DFT results

crystal	symmetry	system	functional	remark	result	experimental value
WCrN2	Cm, #8	-2.25% biaxial strain in the (001) plane	TM	-	theoretical band gap 0.00 eV	-
SnCdMg4S6	P2/m, #10	-	BLYP	-	volume 20.5 Å³/atom	-
SnLi3Sr4	Pmm2, #25	-	PET-OMat-S (machine-learned potential)	-	volume 37.2 Å³/atom	-
magnesium scandium selenide	I-4, #82	-	r²SCAN	-	elastic Debye temperature 180.4 K	-
Ag3LaGa2O6	C2/m	+2% uniaxial strain along [100], other dimensions held	PBEsol	-	mean electron mass 0.39 m_e	-
SnAl4Ca5	P4/mmm, #123	-	r²SCAN+SOC	doubtful: it includes the strain energy of another functional's geometry	energy of formation -0.30 eV/atom	-
NiSrO2	Cmcm, #63	-	mBEEF	-	largest spin moment on one atom 1.572 μB	-
SnPt	Pm-3m, #221	-	RPA@r²SCAN	doubtful: it includes the strain energy of another functional's geometry	energy of formation -0.25 eV/atom	SnPt (P63/mmc): formation enthalpy = -117.2 kJ/mol, or -0.6071 eV/atom (298 K, direct calorimetry)
CuRbC2	P4_2/mmc, #131	-	HSE06	-	theoretical smallest direct gap 3.280 eV	-
SnHfS2Te2	P-3m1, #164	-	rev-vdW-DF2	-	reflectance at 589 nm 25.86 %; refractive index at 589 nm 2.618; extinction coefficient at 589 nm 1.018; refractive index at 193 nm 1.782; extinction coefficient at 193 nm 2.329	-
ZnPt2Fe	Pmmm, #47	spins 120° spiral	PBEsol	-	density of states within about 0.4 eV of the Fermi level 0.841 states/eV per atom; largest spin moment on one atom 2.999 μB; energy relative to the parallel start 115.5 meV per Fe atom	-
Ru7V	Fm-3m, #225	on the lattice of VNi7	PBEsol	-	bulk modulus 835 GPa	-
rhodium	R-3m, #166	at 3 GPa	WC	-	theoretical band gap 0.00 eV	Rh (phase not stated) at ambient pressure: band gap = 0 eV (a metal, no gap)
Ag3Co5	P3m1, #156	spins ferromagnetic	AM05	-	density of states within about 0.2 eV of the Fermi level 0.885 states/eV per atom; spin polarisation near the Fermi level -65.03 %; largest spin moment on one atom 1.723 μB	-
Si2C3	R3m, #160	at 2 GPa	r²SCAN+rVV10	doubtful: the cell's symmetry or starting geometry may have kept it from a lower structure	density of states within about 0.2 eV of the Fermi level 0.121 states/eV per atom	-
Mg5Se4Te	I4/mmm	-	r²SCAN	-	onset of strong absorption (10 per μm) 3.815 eV; reflectance at 589 nm 20.78 %; refractive index at 589 nm 2.675; extinction coefficient at 589 nm 0.000; refractive index at 193 nm 2.151; extinction coefficient at 193 nm 2.068	-
RuCuBr6	C2/m, #12	-	vdW-DF2	doubtful: it includes the strain energy of another functional's geometry	energy of formation -0.51 eV/atom	-
Ti3S4Te2	P-3m1	-	LDA	-	density of states within about 0.2 eV of the Fermi level 0.390 states/eV per atom	-
Ti2RuCoSb2	R3m	on the lattice of Ti2FeCoSb2	r²SCAN	-	mean distance to the nearest neighbour 2.517 Å; mean distance from the Ru site to its 8 nearest neighbours 2.604 Å	-
C10H6Cl2N2S2	P-1, #2	-	MGGAC	-	mean electron mass 1.21 m_e	-
Pt3Fe4Mn	Pm, #6	+2% biaxial strain in the (001) plane	r²SCAN	doubtful: the cells may differ in a second way, such as a distortion that only some of them made, so their differences needn't come from the stated change	largest spin moment on one atom 3.869 μB; energy relative to the unstrained cell 9.489 meV/atom; mean in-plane stress, positive in tension 4.766 GPa	-
C2H8AtN	C2/m, #12	-	HSE06+BSE	-	binding energy of the lowest direct exciton 0.961 eV; energy of the lowest bright exciton 3.867 eV; refractive index at 589 nm with excitons 1.970	-
B6As5Sb	Pm, #6	-3% biaxial strain in the (100) plane, other dimensions held	TASK	-	hole mass (harmonic mean over directions) 0.197 m_e	-
barium chromate	I4_1/a, #88	at 10 GPa	HSE06	-	theoretical smallest direct gap 4.169 eV; hole mass (harmonic mean over directions) 1.904 m_e	BaCrO4 (Pnma) at ambient pressure: band gap = 2.63 eV
Hf3Br2Cl4	P3m1, #156	-	SevenNet-0+D3(BJ) (machine-learned potential)	without LO-TO splitting	top optical phonon 285 cm-1	-
RuBaSbO6	P312, #149	-	HSE06	-	net moment 0.33 μB/atom	-
Zn2MgTe3	Cc, #9	-	MACE-MPA-0 (machine-learned potential)	-	volume 31.4 Å³/atom	-
CsH5P2O8	P-1, #2	-1.5% biaxial strain in the (100) plane	PBEsol	-	mean electron mass 0.50 m_e	-
CrAuS2	P2/c, #13	-	PBEsol	not the ground state	volume 17.9 Å³/atom	CrAuS2 (R3m): volume = 18.78 Å³/atom (diffraction)
VW2S5Te	P3m1, #156	on the lattice of W2ZrS5Te	r²SCAN	-	density of states within about 0.2 eV of the Fermi level 0.098 states/eV per atom; spin polarisation near the Fermi level 60.62 %; largest spin moment on one atom 1.162 μB	-
TiNb2Ta2N5	P-6m2, #187	-	r²SCAN	-	density of states within about 0.2 eV of the Fermi level 0.295 states/eV per atom	-
ZrTaHf	Imma, #74	-	vdW-DF3-opt2	doubtful: it includes the strain energy of another functional's geometry	energy of formation 0.27 eV/atom	-